Within GFN1-xTB (tight binding), ReMo3S8 in Imm2 (ε_biax = +1% in the (010) plane) (remark: doubtful: it relaxed to a cell whose proportions differ from the given one's by over 8%) is found to have a volume of 18.0 Å^3/atom.
ordered Cd0.25Mg0.75S0.75Se0.25 in P3m1 was studied in PET-MAD-S 1.6+D3(BJ) (machine-learned potential), where its volume equals 23.8 Å^3/atom.
As measured, unstrained InCl (P213) has a volume of 29.56 Å³/atom (diffraction). InCl in Cmcm (uniaxially strained by +1.2% along [010]) was studied in DFT-PBEsol, where its volume equals 27.7 Å^3/atom.
MoTiN2 in P-6m2 was studied in DFT-r2SCAN, where its volume equals 9.8 Å^3/atom.
As measured, LaS (Fm-3m) has a volume of 25.08 Å³/atom (diffraction). Within SCAN, rock-salt LaS in Fm-3m is found to have a volume of 25.3 Å^3/atom.
Within DFT (LDA), Mg3SSeTe in P3m1 is found to have a volume of 26.8 Å^3/atom.
PtLi2H4 in I4/mmm was studied in MACE-MPA-0 (machine-learned potential), where its volume equals 10.0 Å^3/atom.
AlGaIn4Sb6 in Cm was studied in DFT (LDA), where its volume equals 32.1 Å^3/atom.
AlBNP in Pmm2 was studied in PET-OMat-S (machine-learned potential) (remark: doubtful: it relaxed to a cell whose proportions differ from the given one's by over 8%), where its volume equals 11.4 Å^3/atom.
Within DFT-PBEsol, ordered InP0.4As0.6 in Imm2 (ε_biax = +0.75% in the (010) plane) is found to have a volume of 27.2 Å^3/atom.
Within DFT-PBE, cubic Heusler Mn3Ge (remark: doubtful) is found to have a volume of 11.9 Å^3/atom.
AlGa2PAs2 in Pm was studied in MACE-MPA-0 (machine-learned potential), where its volume equals 22.6 Å^3/atom.
Within DFT-r2SCAN, Hf5C4N in R-3m (ε_biax = +1.2% in the (0001) plane) is found to have a volume of 12.5 Å^3/atom.
Within DFT-PBE, Pb4SnInLa4 in P4/m is found to have a volume of 32.5 Å^3/atom.
ordered Mg0.5Zn0.5SnO3 in R3 (ε_biax = -0.75% in the (0001) plane) was studied in MACE-MPA-0 (machine-learned potential), where its volume equals 11.7 Å^3/atom.
WTiO5 in Amm2 (ε_biax = -4.5% in the (100) plane) was studied in PET-OMat-S (machine-learned potential), where its volume equals 12.3 Å^3/atom.